{"formula": "CoNiSi", "sg": "F-43m", "xc": "MACE-MPA-0 (machine-learned potential)", "mean atomic volume [Å³/atom]": 13.1}
{"formula": "scandium nitride (ScN)", "sg": "#194", "case": "biaxially strained by +1.5% in the (0001) plane", "experiment": "unstrained ScN (Fm-3m): volume 11.46 Å³/atom (diffraction)", "xc": "GGA-PBE", "mean atomic volume [Å³/atom]": 13.9}
{"formula": "Ca₂SeTe", "sg": "#187", "xc": "PET-OMat-S (machine-learned potential)", "mean atomic volume [Å³/atom]": 30.0}
{"formula": "YRe₂SiC", "sg": "#63", "xc": "PET-MAD-S 1.6 (machine-learned potential)", "mean atomic volume [Å³/atom]": 15.5}
{"formula": "TeGeO₄", "sg": "#65", "xc": "PBE+D3", "hole conductivity effective mass (directional harmonic mean) [m_e]": 0.565}
{"formula": "In2SbAs", "sg": "P-4m2", "case": "at 4 GPa", "xc": "TPSS", "mean atomic volume [Å³/atom]": 30.1}
{"formula": "VSiC₂", "sg": "#6", "xc": "GGA-PBEsol", "net magnetization [μ_B/atom]": 0.04}
{"formula": "GeSi₅", "sg": "#156", "xc": "GW (G₀W₀@PBE)", "calculated E_g [eV]": 0.95}